Formula, Space group, Method, Shear modulus [GPa], Young's modulus [GPa], experiment
Cs₃Fe₂Cl₉, #164, r2SCAN+U+rVV10, 13, 32, -
UPt₂Si, #63, r2SCAN, 59, 160, -
Pr4CuS3, R-3m, r2SCAN, 36, 93, -
HgC2NH8Br3, P21/m, r2SCAN+rVV10, 5, 14, -
SrCa(O₂)₂, #5, r2SCAN+rVV10, 39, 101, -
CuBe₈Al₇Si₈N₂₄, #1, r2SCAN, 143, 352, -
Sr2CuF6, Cmce, r2SCAN+U+rVV10, 31, 82, -
Hf2TcCo, Fm-3m, r2SCAN, 90, 231, -
C40 tantalum disilicide, -, r2SCAN, 157, 371, "shear modulus = 151 GPa (295 K, resonant ultrasound spectroscopy), Young's modulus = 337 GPa (293 K)"
La₁₅Cu₁₆SnO₄₈, #1, r2SCAN+U, 76, 198, -
FeAlB, #63, r2SCAN, 108, 269, -
AgCr₂Te₄, #227, r2SCAN, 13, 36, -